Calculated properties

crystal & space group & method & result & experiment \\
\hline
Li4(BH4)Cl3 & Cc & DFT (r2SCAN) & computed band gap 6.96 eV & - \\
trigonal ZrCu2P2 (zirconium copper phosphide) & P-3m1 & DFT (r2SCAN) & volume 15.4 Å³/atom & - \\
hexagonal TiV4B4P3 & P-6m2 & r2SCAN+rVV10 & volume 10.5 Å³/atom & - \\
rhombohedral bismuth iodide & - & DFT (r2SCAN) & electronic permittivity 6.01 & electronic permittivity 7.1 (in the basal plane) \\